Computed values

SrCu2O2 (I41/amd); BEEF-vdW (remark: without LO-TO splitting); top optical phonon: 566 cm-1
MgPtPd2 (P4/mmm); LDA (remark: without LO-TO splitting); top optical phonon: 280 cm-1
ZnWO4 (P2/c), -1.2% uniaxial strain along [001]; PBEsol (remark: without LO-TO splitting); top optical phonon: 881 cm-1; vs experiment: unstrained ZnWO4 (P2/c): highest zone-centre phonon 906.9 cm⁻¹ (Raman scattering)
AgHgBi2As2 (Pm); PET-OMat-S (machine-learned potential) (remark: without LO-TO splitting); top optical phonon: 147 cm-1
Ba3In2O5Se (P4/mmm); r2SCAN (remark: without LO-TO splitting); top optical phonon: 692 cm-1
Co4Al3Ge (P4/mmm); BEEF-vdW (remark: without LO-TO splitting); top optical phonon: 353 cm-1
AgSnBi (F-43m); PET-OMAD-S (machine-learned potential) (remark: without LO-TO splitting); top optical phonon: 101 cm-1
L12 Pt3Sn (Pm-3m), +1% biaxial strain in the (001) plane; r2SCAN (remark: without LO-TO splitting); top optical phonon: 170 cm-1
Cu2HgO4 (I41/amd); PET-OMat-S (machine-learned potential) (remark: without LO-TO splitting); top optical phonon: 616 cm-1
ZnY2Sc (P4/mmm); HSE06 (remark: without LO-TO splitting); top optical phonon: 163 cm-1
CoNi3 (R-3m); r2SCAN (remark: without LO-TO splitting); top optical phonon: 302 cm-1
MgHg2Sn2Se5 (R3m); PET-OMat-S (machine-learned potential) (remark: without LO-TO splitting); top optical phonon: 211 cm-1
InScSeTe2 (R-3m), using the BiScSeTe2 cell parameters; rVV10 (remark: doubtful: differences from other cells or methods may come from unequal k-meshes, smearings or other settings; without LO-TO splitting); top optical phonon: 209 cm-1
MgZn2F6 (P-31m); PBEsol+D3(BJ) (remark: without LO-TO splitting); top optical phonon: 483 cm-1
Ba2AlNbO6 (barium aluminum niobate) (Fm-3m), using the Ba2AlBiO6 cell parameters; HSE06 (remark: without LO-TO splitting); top optical phonon: 726 cm-1
Cd2Zn5Te7 (R3m); PET-MAD-S 1.6 (machine-learned potential) (remark: without LO-TO splitting); top optical phonon: 201 cm-1